Computed values

[hybrid DFT (HSE06)] Pb2SnTiO6 in R3m (remark: doubtful: the step to a band edge, which was taken from another method's bands, may not hold here): theoretical smallest direct gap = 4.321 eV
[revPBE] TiWO5 in Amm2: density of states within about 0.2 eV of the Fermi level = 0.078 states/eV per atom
[SevenNet-l3i5 (machine-learned potential)] YSiGeNbO8 in I-4m2: lowest optical phonon at the zone centre (negative if imaginary) = 102.3 cm⁻¹
[DFT-PBE] InSe, freestanding sheet (remark: without LO-TO splitting): top optical phonon = 216 cm⁻¹
[PET-OMAD-S (machine-learned potential)] pyrite PdSe2, -2.4% uniaxial strain along [110]: energy relative to the unstrained cell = 1.944 meV/atom, uniaxial stress, positive in tension = -1.433 GPa
[PW91] L11 PtCu in R-3m (remark: doubtful): density of states within about 0.2 eV of the Fermi level = 0.409 states/eV per atom
[MACE-MPA-0+D3(BJ) (machine-learned potential)] wurtzite CdS in P6_3mc, +2.25% shear strain between [11-20] and [0001] (remark: without LO-TO splitting): top optical phonon = 289 cm⁻¹ [measured: CdS (F-43m): highest zone-centre phonon 246 cm⁻¹ (film, 4.1 nm, 100 K, in situ resonant Raman)]
[DFT-PBE] BaGeO3 in Amm2: theoretical smallest direct gap = 1.162 eV
[DFT-PBE] Ge2CO6 in C222 (remark: without LO-TO splitting): top optical phonon = 1115 cm⁻¹
[DFT-PBEsol] tetragonal HfO2: elastic constant C11 = 402.3 GPa, elastic constant C12 = 244.9 GPa, elastic constant C13 = 70.79 GPa, elastic constant C33 = 341.4 GPa, elastic constant C44 = 30.20 GPa
[PW91] SrCaHfIrO6 in I-4 (remark: doubtful: it includes the strain energy of another functional's geometry): energy of formation = -2.5 eV per atom
[LDA (VWN)] AuZn in Fd-3m: theoretical band gap = 0.0 eV [measured: AuZn (CsCl type, Pm-3m): band gap 0 eV (a metal, no gap)]
[PET-MAD-S 1.6 (machine-learned potential)] InAl2N3 in I-4m2, on the lattice of GaAl2N3 (remark: without LO-TO splitting): top optical phonon = 828 cm⁻¹
[MACE-MPA-0 (machine-learned potential)] La2FeAl8 in P4/mmm: elastic constant C44 = 60.15 GPa
[MACE-MPA-0 (machine-learned potential)] Hf3Si3N8 in C2: energy of formation = -1.2 eV per atom
[DFT (r2SCAN)] LaYO3 in P-3m1, +1% biaxial strain in the (10-10) plane, other dimensions held: theoretical band gap = 4.4 eV
[DFT (r2SCAN)] fcc Pt, at 5 GPa: density of states within about 0.2 eV of the Fermi level = 1.712 states/eV per atom, mean Fermi velocity = 4.377 10⁵ m/s, melting point = 1906 K [measured: Pt (fcc, Fm-3m) at ambient pressure: melting point 1774 °C]
[SCAN] L11 PtCo in R-3m: theoretical band gap = 0.0 eV [measured: PtCo (P4/mmm): band gap 0 eV (metallic, no gap)]
[DFT-PBEsol] GeSi4 in R3m: volume = 21 Å³ per atom
[PET-OMat-S (machine-learned potential)] MgSn3O4 in Amm2: shear modulus (Hill average) = 25.40 GPa, Young's modulus (Hill average) = 66.97 GPa, Poisson's ratio (Hill average) = 0.318, longitudinal speed of sound in a polycrystal = 4.149 km/s, transverse speed of sound in a polycrystal = 2.143 km/s, elastic Debye temperature = 279.6 K
[DFT-PBE] GeBi2S2Te2, freestanding sheet, +1.6% uniaxial strain in its plane, at right angles to a shortest lattice vector (remark: doubtful): ionization potential = 5.6 eV
[DFT-PBEsol] Cs4NBr in P-43m: energy of formation = -0.2 eV per atom
[optB88-vdW] SnTe in Fm-3m, on the lattice of GeTe (remark: doubtful): density of states within about 0.2 eV of the Fermi level = 0.041 states/eV per atom
[DFT-PBEsol] Sn3P2 in Pn-3m: energy of formation = 0.2 eV per atom